At the PBEsol level, Mg2Zn3CdSe4Te2 (#1) shows an E_f of -0.72 eV/atom.
According to PBEsol, MoRu3 (P63/mmc) (on the lattice of MoCo3) (remark: without LO-TO splitting) has an ω_max(Γ) of 394 cm-1.
At the r2SCAN level, MgCd4Te5 (I-4m2) (-2% biaxial strain in the (001) plane) shows a mean atomic volume of 34.5 Å³/atom.
At the PBEsol level, CaYIr2 (#123) shows a single-crystal elastic constant C33 of 130.6 GPa, a single-crystal elastic constant C44 of 59.19 GPa, a ν (Hill average) of 0.335, an isotropic aggregate VP of 3.862 km/s, a transverse wave speed cT in a polycrystalline solid of 1.923 km/s and an elastic-constant Debye temperature TD of 240.0 K.
According to TPSS, W5Al (#65) has an electronic DOS in a window of about ±0.2 eV centered on the Fermi energy of 0.805 states/eV per atom.
According to PBEsol, BaAsH (P21/m) has an E_f of -0.75 eV/atom.
According to HSE06, xenotime-type GdAsO4 (sheared by +2.25% between the [110] and [001] axes) (remark: without LO-TO splitting) has an ω_max(Γ) of 894 cm-1. Measurements on unstrained GdAsO4 (I41/amd) find a highest zone-centre phonon of 887 cm⁻¹ (polarised Raman).
At the PBEsol level, NaLi3Be2S4 (Cm) (at 2 GPa) shows a minimum optical phonon frequency ω_min at the Γ point (imaginary modes negative) of 129.9 cm-1.
According to r2SCAN, FrCs2I3F6 (#12) (remark: without LO-TO splitting) has an ω_max(Γ) of 449 cm-1.
According to mBEEF, K2NaInI4 (P2/m) has a CBM effective mass of 0.63 m_e.
According to r2SCAN, Heusler TiPd2Sn has an E_f of -0.62 eV/atom.
At the PBEsol level, ZrNbSn2Sb2 (#99) shows a bulk modulus K of 107 GPa.
According to PBEsol, Cr3Mo2WB6 (#5) (at the lattice parameters of Ta3Mo2WB6) has a calculated bandgap of 0.00 eV.
According to PET-OMat-S (machine-learned potential), CrAg3Te4 (#215) has a bulk modulus K of 23 GPa.
According to r2SCAN, Na5BiF8 (#12) (remark: doubtful) has a hole eff. mass (directional harmonic avg.) of 5.463 m_e.
According to LDA, Ga5AlP2As4 (R3) (+3.6% uniaxial strain along [1-100], other dimensions held) has an energy relative to the unstrained structure of 12.05 meV/atom and a uniaxial normal stress (compression negative) of 4.820 GPa.
At the SCAN+rVV10 level, Sc2GeSb2Te7 (P-3m1) shows a hole eff. mass (directional harmonic avg.) of 0.378 m_e.
According to r²SCAN+rVV10, Sn3O4 (P21/c) (+3.6% biaxial strain in the (100) plane) has an energy relative to the unstrained structure of 20.75 meV/atom and a mean biaxial stress (tension positive) of 5.366 GPa.
At the PBEsol level, Zn5Al2S8 (#119) shows an E_f of -0.90 eV/atom.
According to LDA, HfTeSe2S2 (#2) (remark: doubtful) has a CBM effective mass of 0.13 m_e.
At the r2SCAN level, infinite-layer CaCuO2 ([100] axis strained uniaxially by -2%) shows an electronic DOS in a window of about ±0.2 eV centered on the Fermi energy of 0.170 states/eV per atom, an average Fermi velocity of 6.877 10⁵ m/s, an energy relative to the unstrained structure of 3.903 meV/atom and a uniaxial normal stress (compression negative) of -5.493 GPa.
At the LDA level, Pd2PtIn3 (#164) shows an electronic DOS in a window of about ±0.2 eV centered on the Fermi energy of 0.357 states/eV per atom.
At the PBEsol level, BaSrAu2Ga2Sn4 (Amm2) shows a minimum optical phonon frequency ω_min at the Γ point (imaginary modes negative) of 46.63 cm-1.
According to TPSS, SnGe5Se5Te (#156) has a hole eff. mass (directional harmonic avg.) of 0.424 m_e.